[r2SCAN+U] CuCrF6 (space group #163): energy of formation = -2.36 eV/atom
[r2SCAN+rVV10] Tl2HgTe4 (space group #122): energy of formation = -0.08 eV/atom
[PBE] LaSn3 (space group #194): net moment = 0.00 μB/atom
[r2SCAN] RbCrO2 (space group #166): density = 5.43 g/cm³, energy above competing phases = 44 meV/atom, cohesive energy = 4.50 eV/atom
[PBE] Pr2O2Se (space group P-3m1): volume = 20.4 Å³/atom; vs experiment: volume 19.66 Å³/atom (diffraction)
[r2SCAN] CuMgF4 (space group #109): largest atomic moment = 0.78 μB, magnetisation = 0.00 T, lead of parallel spins over the best other order = -2.9 meV per magnetic atom
[r2SCAN+D4] SbBr3Cl2 (space group #194): volume = 35.2 Å³/atom
[PBE] CoCrF6 (space group #148): volume = 12.5 Å³/atom